With DFT-r2SCAN, we obtain for Cd₂ZnS₂Se (space group P3m1, trigonal) a V/N of 24 A^3/atom. Calculations on ordered Si₀.₅Ge₀.₅ (space group P3m1, trigonal) with WC yield a V/N of 21 A^3/atom. In the lab, unstrained In2S3 (R-3c) shows a volume of 21.83 Å³/atom (diffraction). Calculations on In₂S₃ (space group R-3m, rhombohedral) (-1.5% biaxial strain in the (0001) plane) with PBE+D3(BJ) yield a V/N of 22 A^3/atom. Calculations on ordered W₀.₅Mo₀.₅O₃ (space group Pm, monoclinic) with rev-vdW-DF2 yield a V/N of 13 A^3/atom. Experiment gives PdBi2 (I4/mmm) a volume of 24.46 Å³/atom (diffraction). With MACE-MPA-0 (machine-learned potential), we obtain for PdBi₂ (space group Pnnm, orthorhombic) a V/N of 27 A^3/atom. Calculations on V₃Mo₂N₅ (space group R-3m, rhombohedral) with PET-OMat-S (machine-learned potential) yield a V/N of 9 A^3/atom. Experiment gives unstrained Cu2P2O7 (C2/m) a volume of 10.91 Å³/atom (diffraction). With DFT-PBEsol, we obtain for β-Cu₂P₂O₇ (space group C2/m, monoclinic) (+0.5% biaxial strain in the (100) plane) (remark: not the ground state) a V/N of 11 A^3/atom. Experimentally, unstrained Cu2FeSnS4 (P-42m) has a volume of 19.84 Å³/atom (diffraction). Calculations on Cu₂FeSnS₄ (space group Fmm2, orthorhombic) (-1.5% biaxial strain in the (001) plane) with DFT-PBE yield a V/N of 20 A^3/atom.